Formula; Space group; Functional; Result; experiment
TiRh8Sn2; Immm; r2SCAN meta-GGA; DOS at the Fermi level (SOC included) 0.51 per eV per atom; -
Ta₅Nb₅Si₆; Cm; r2SCAN meta-GGA; mean atomic volume 15.9 Å3/atom; -
Ba₃Pt₄In₂Ga₂; P-3m1; r2SCAN meta-GGA; DOS at E_F 0.53 per eV per atom; -
Y₂Zn₇Ga; P-4m2; r2SCAN meta-GGA; "width of the hyperbolic frequency range 0.00 eV; average interband ε₂ between 800 and 2500 nm 29"; -
La2Au2Ga; P4/mbm; r2SCAN meta-GGA; "absorption cross section per unit volume of a small sphere in water from 400 to 700 nm 22 μm²/μm³; absorption cross section per unit volume of a small sphere in water from 700 to 1350 nm 5.2 μm²/μm³"; -
ZrTiPt₆; P6₃/mmc; r2SCAN meta-GGA; DOS at E_F 0.13 per eV per atom; -
ZrFe2SiP; I4mm; r2SCAN meta-GGA; "occupation n_4d per Zr atom 3.1; barycentre of the filled part of the Zr 4d band referenced to the Fermi energy -2.96 eV; occupation n_3d per Fe atom 7.1; barycentre of the filled part of the Fe 3d band referenced to the Fermi energy -2.00 eV; occupation n_3p per Si atom 3.0; barycentre of the filled part of the Si 3p band referenced to the Fermi energy -4.23 eV"; -
PbTa₄O₁₁; R32; r2SCAN meta-GGA; theoretical bandgap 3.70 eV; PbTa4O11 (R3): band gap 3.8 eV (powder)
K₂Li₂GeO₄; P-1; HSE06 hybrid DFT; "theoretical smallest direct gap 5.44 eV; bandgap calculated with spin–orbit coupling (SOC) 5.37 eV"; -
HfNb₄Mo₅; P4/mmm; r2SCAN meta-GGA; "CIE 1976 lightness 79; a* (CIELAB colour) 2; b* value 2; metric chroma C*_ab 3"; -
β-lead(II) tellurite; -; r2SCAN meta-GGA; "electron effective mass m_n* (density of states) 0.88 m_0; effective density of states for electrons at T = 300 K 2.1e+19 cm⁻³; energy separation between the two lowest conduction bands 0.06 eV; valence-band hole effective mass 2.4 m_0; valence band DOS mass 6.3 m_0; effective valence band density of states (300 K) 3.9e+20 cm⁻³"; -
Sc₂Ni₂In; P4/mbm; r2SCAN meta-GGA; "magnitude of the Ni quadrupole coupling constant 28.0 MHz; highest Ni NQR frequency 14.2 MHz; principal EFG component V_zz at the In site 13.1 ×10²¹ V/m²; EFG asymmetry (In) 0.00; magnitude of the In quadrupole coupling constant 245 MHz; highest In NQR frequency 40.9 MHz"; -
YCuZn₃; Cmcm; r2SCAN meta-GGA; ΔE_f -0.31 eV per atom; -
ZrRu₂Zn; P4/mmm; r2SCAN meta-GGA; "d_NN(Ru–Zn) 2.71 Å; d_NN(Zr–Ru) 2.71 Å"; -
BaZn₂GaSi; I4mm; r2SCAN meta-GGA; "average Ba Bader charge 1.20 e; average Zn Bader charge -0.02 e; average Ga Bader charge -0.39 e; average Si Bader charge -0.77 e"; -
Mg₂PtGa; P6₃/mmc; r2SCAN meta-GGA; "d_NN(Pt–Ga) 2.52 Å; d_NN(Mg–Pt) 2.87 Å"; -